First-principles data

Within HSE06, LaAgO2 [R-3m] is found to have a calculated least direct gap of 4.29 eV, a calculated band gap with spin-orbit coupling of 4.17 eV, a density of 5.96 g/cm³ and an energy above competing phases of -23 meV/atom.
Within HSE06, 2H-tungsten(IV) sulfide is found to have a calculated least direct gap of 2.24 eV and a calculated band gap with spin-orbit coupling of 1.52 eV. Experiment gives it a smallest direct gap of 1.97 eV (roughly, as the A exciton's energy, at an unstated temperature, by spectroscopic ellipsometry, on exfoliated multilayer flakes) and a band gap of 1.3 eV (single crystal, p-type).
Within HSE06, BeCu2GeS4 [I-4, No. 82] is found to have a calculated least direct gap of 2.33 eV.
TbBS3 [Pna2_1, No. 33] was studied in HSE06 (remark: 4f levels left out), where its calculated least direct gap equals 3.36 eV.
Li2KAs [Pmmn, No. 59] was studied in HSE06, where its calculated least direct gap equals 1.37 eV.
ZnCaSe2 [Pmn2_1, No. 31] was studied in r2SCAN+rVV10, where its calculated least direct gap equals 2.01 eV.
Within HSE06, tetradymite-type Sb2Te2S [R-3m, No. 166] is found to have a calculated least direct gap of 0.64 eV.
Within r2SCAN+U, MnNiNd2O6 [P2_1/c, No. 14] (remark: 4f levels left out) is found to have a calculated least direct gap of 2.36 eV.